Calculated properties

Calculations on InGa4AlN6 (Pmm2) (temperature: 300, bands: hse06, carriers: holes, doping: 19) with perturbation theory (r²SCAN) yield an electronic contribution to the dielectric constant as entered in AMSET of 5.6. With DFT (r2SCAN), we obtain for MgHfNi4 (F-43m) a width of the energy window where the principal components of Re ε differ in sign of 0.00 eV, a chroma C* of 6, a L* value of 78, an a* value of 3, a yellowness (b*) of 5 and a smallest eigenvalue of the plasma frequency tensor of 3.41 eV. Calculations on the (111) surface of Tm3O4F (C2/c) with DFT (r2SCAN) (remark: 4f levels left out) yield an ionization potential of 6.0 eV. With DFT (r2SCAN), we obtain for olivine Fe2GeS4 an average volume per atom of 19 Å³ per atom. Calculations on In8SbP7 (P3m1) with hybrid DFT (HSE06) yield a calculated bandgap energy of 1.0 eV. Calculations on the MgIn4ON4(310) surface (Cmc2_1) with r²SCAN+rVV10 yield an E_surf of 1.6 J m-2. Calculations on LaCuO3 (C2/c) with r²SCAN+U yield a calculated smallest direct band-gap energy Eg,dir of 0.99 eV. With DFT (r2SCAN), we obtain for Ba2SiSb4 (P-1) a ΔHf of -0.7 eV per atom. Calculations on Ti2B3O8 (C2) with r²SCAN+U yield an average volume per atom of 8 Å³ per atom. Calculations on WCoSn (F-43m) with DFT (r2SCAN) yield a crystallographic density Dx of 11.92 g/cm³, an E_compound − E_competing phases of 392 meV/atom, a cohesive energy Ec of 4.93 eV per atom and an electronic DOS g(EF) of 1.42 per eV per atom. With r²SCAN+rVV10, we obtain for TlEu6Ag3Te14 (P6_3/mcm) a calculated bandgap energy of 0.5 eV. Calculations on cubic AlSb with HSE06+D3 yield a calculated smallest direct band-gap energy Eg,dir of 2.63 eV, a calculated band gap with SOC of 1.48 eV, a crystallographic density Dx of 4.38 g/cm³ and an E_compound − E_competing phases of -179 meV/atom. As measured, it has a smallest direct gap of 2.22 eV (300 K, optical), a band gap of 1.58 eV (indirect) and a density of 4218 kg/m³, or 4.218 g/cm³ (298 K). Calculations on MgCu (Pm-3m) with DFT (r2SCAN) yield a total magnetic moment per atom of 0.0 μB per atom. With DFT (r2SCAN), we obtain for Rb3KAu3Br (R-3m) a ΔHf of -0.7 eV per atom. With DFT (r2SCAN), we obtain for Rb10Pt9S14 (R3m) a total magnetic moment per atom of 0.0 μB per atom. With phonons alone in r²SCAN, at 300 K, we obtain for YRh2Si2 (I4/mmm) an electron λ_mfp (300 K, r2SCAN) of 9.5 nm. Calculations on RhAsSe (P2_13) with Meep, on r²SCAN+rVV10 with the gap of HSE06 yield an extinction ratio of the wire grid at 365 nm of 49.5 dB and a 365 nm transmittance as a wire-grid polarizer of 59 %. With DFT (r2SCAN), we obtain for RbAu2PO4 (I-42d) a total magnetic moment per atom of 0.0 μB per atom. With DFT (r2SCAN), we obtain for SrCrO4 (P21/c) an average volume per atom of 14 Å³ per atom. Experimentally, it has a volume of 14.26 Å³/atom (diffraction). With DFT (r2SCAN), we obtain for delafossite CuGaO2 (R-3m) (temperature: 300) a κL along the highest-κ direction at 300 K (r2SCAN, BTE) of 43.95 W/(m K), a Tr(κL)/3 of the isotopically pure material at 300 K (BTE, r2SCAN functional) of 31.13 W/(m K), a 4ph scattering rate Γ_4ph normalised by the total rate for heat-carrying modes at 300 K (BTE with r2SCAN force constants) of 13.0 %, a thermal-conductivity-weighted median phonon mean free path at 300 K from r2SCAN BTE calculations of 135.2 nm, a r2SCAN-BTE κl ∥ a at 300 K of 23.82 W/(m K) and a b-axis κl at T = 300 K obtained by solving the BTE with the r²SCAN functional of 23.82 W/(m K). Calculations on Ba3TiO5 (P4/ncc) with r²SCAN+U yield a ΔHf of -3.2 eV per atom. Calculations on the CoZnIn2(212) surface (P4_2/mnm) (ISPIN = 1) with DFT (r2SCAN) yield an E_surf of 1.1 J m-2. Calculations on KTlTi2V2O10 (Pna2_1) with r²SCAN+U yield an average volume per atom of 15 Å³ per atom. With r²SCAN+rVV10, we obtain for NO2F (Cc) a ΔHf of -0.5 eV per atom.